First-principles data

Q: What does PBEsol give for trigonal Ce₂O₂Te [No. 164]?
A: The magnetic moment is 0.4 μB/atom.

Q: What does r2SCAN+rVV10 give for Fe2CoPd2Ni [P4mm]?
A: The volume is 13 Å³/atom.

Task: estimate the PET-MAD-S 1.6 (machine-learned potential) result for orthorhombic V₂Zr₂C₃Si [No. 44] (remark: without LO-TO splitting).
Answer: highest zone-center phonon 676 cm-1

Task: estimate the DD-RSH-CAM result for beta-Si₃N₄ [No. 176] (at 6 GPa).
Answer: computed smallest direct gap 7.337 eV
Experimentally, Si3N4 (γ, spinel, Fd-3m) at ambient pressure has a band gap of 5.05 eV.

Task: estimate the HSE06 result for rhombohedral Zn₂Cd₂Be₃S₇ [No. 160] (at the lattice parameters of Be₃Cd₂Zn₂Se₇).
Answer: computed band gap 2.6 eV

Q: What does mBEEF give for hexagonal Ag₃Mg₂Sr [No. 191]?
A: The volume is 23 Å³/atom.

Task: estimate the HSE06 result for trigonal Sn₂Ni₂ScLa [No. 164] (at 2 GPa).
Answer: density of states within about 0.2 eV of the Fermi level 0.308 states/eV per atom

Task: estimate the PBEsol+DMFT result for AlB2-type MnB₂ [No. 191] (+1.5% uniaxial deformation along [11̄00]).
Answer: largest lasting moment of a d shell in the paramagnet 1.827 μB and largest instantaneous moment of a d shell 2.508 μB

Task: estimate the TM result for Mg2GaSi [Amm2] (-2.25% uniaxial strain along [100]).
Answer: volume 18 Å³/atom

Task: estimate the r2SCAN result for Li2Ga [Cmcm] (+1% uniaxial strain along [010]).
Answer: lattice constant a 4.507 Å, lattice constant b 9.476 Å, lattice constant c 4.310 Å, density 3.017 g/cm³, mean distance to the nearest neighbour 2.639 Å and shortest distance from Ga to its first shell of neighbours 2.587 Å
When Li2Ga (Cmcm) is measured, a = 4.562, b = 9.542, c = 4.364 Å (X-ray diffraction, on the paper's own axes).

Q: What does OFR2 give for cubic Zr₈CN [No. 225]?
A: The density of states within about 0.2 eV of the Fermi level is 0.988 states/eV per atom.

Q: What does PBEsol give for monoclinic AlIn₂SbAs₂ [No. 8]?
A: The formation energy is -0.2 eV/atom.

Q: What does OFR2 give for Ir2ZnAl [Fm-3m]?
A: The density of states within about 0.2 eV of the Fermi level is 0.246 states/eV per atom and the mean Fermi velocity is 9.712 10⁵ m/s.

Task: estimate the vdW-DF-cx result for BiNbO4 [C2/c] (-1% biaxial strain in the (001) plane).
Answer: computed smallest direct gap 2.667 eV
Experiment gives unstrained BiNbO4 (P-1) a band gap of 3.36 eV (powder, diffuse reflectance).

Q: What does HSE06+BSE give for CaBiAlO4 [C2/m]?
A: The binding energy of the lowest direct exciton is 0.636 eV, the energy of the lowest bright exciton is 4.398 eV and the refractive index at 589 nm with excitons is 2.042.

Q: What does r2SCAN give for monoclinic Na₃Fr₂Br₄Cl [No. 12]?
A: The mean distance from Br to its 2 nearest neighbours is 2.944 Å and the mean distance from Cl to its 2 nearest neighbours is 2.761 Å.

Q: What does PET-OMat-S+D3(BJ) (machine-learned potential) give for monoclinic SbH [No. 11]?
A: The volume is 20 Å³/atom.

Task: estimate the MS-B86bl result for cubic SnInSb [No. 216] (at the lattice parameters of InSnBi).
Answer: density of states within about 0.2 eV of the Fermi level 0.419 states/eV per atom and mean Fermi velocity 6.456 10⁵ m/s

Q: What does r2SCAN give for orthorhombic AuLaSe₂ [No. 58] ((010) biaxial strain, ε = -3%)?
A: The energy relative to the unstrained cell is 5.631 meV/atom and the mean in-plane stress, positive in tension is -1.067 GPa.

Q: What does r2SCAN+rVV10 give for FeNiPd7 [Fmm2]?
A: The volume is 14 Å³/atom.

Q: What does AM05+SOC give for Li3Hf2ZrSe6 [P-31m] (remark: doubtful: it includes the strain energy of another functional's geometry)?
A: The energy of mixing from LiZrSe2 and LiHfSe2 in the P-3m1 structure is -1.336 meV/atom.

Q: What does r2SCAN give for tetragonal RhPdCaP₂ [No. 119] (at the lattice parameters of CaPdNiP₂)?
A: The resistivity at 300 K is 25 μΩ cm.

Task: estimate the PET-OMat-S+D3(BJ) (machine-learned potential) result for monoclinic SnHf₂SSe₅ [No. 8] (+1% uniaxial deformation along [010]).
Answer: lowest optical phonon at the zone centre (negative if imaginary) 41.63 cm⁻¹

Q: What does PBEsol give for K3H2Cl [P-3m1] (remark: without LO-TO splitting)?
A: The highest zone-center phonon is 717 cm-1.

Q: What does v2-sregTM give for orthorhombic AuSr₂ [No. 64]?
A: The density of states within about 0.2 eV of the Fermi level is 0.835 states/eV per atom.

Q: What does LAK give for trigonal Ag₂Pt₃ [No. 164]?
A: The density of states within about 0.2 eV of the Fermi level is 0.708 states/eV per atom.

Q: What does MACE-MPA-0 (machine-learned potential) give for tetragonal NiCu₂Mo [No. 123] (remark: doubtful: it relaxed to a cell whose proportions differ from the given one's by over 8%)?
A: The formation energy is 0.4 eV/atom.

Task: estimate the r2SCAN result for monoclinic Li₂SiO₃ [No. 9].
Answer: computed band gap 6.0 eV

Q: What does PBEsol give for BeHg2Zn2Te5 [R3m]?
A: The volume is 29 Å³/atom.

Task: estimate the PET-OMat-S (machine-learned potential) result for tetragonal Sn₂NiCu₅ [No. 139].
Answer: bulk modulus 115 GPa

Q: What does DD-PBE0 give for ZnTa2O6 [Imm2]?
A: The computed band gap is 4.7 eV.
Experimentally, ZnTa2O6 (Pbcn) has a band gap of 4.36 eV.

Q: What does r2SCAN-L give for FeCd2Ag [P4/mmm] (+2% biaxial strain in the (001) plane)?
A: The density of states within about 0.2 eV of the Fermi level is 0.547 states/eV per atom, the mean Fermi velocity is 5.403 10⁵ m/s, the spin polarisation near the Fermi level is -42.27 %, the largest spin moment on one atom is 2.810 μB and the mean in-plane stress, positive in tension is 1.359 GPa.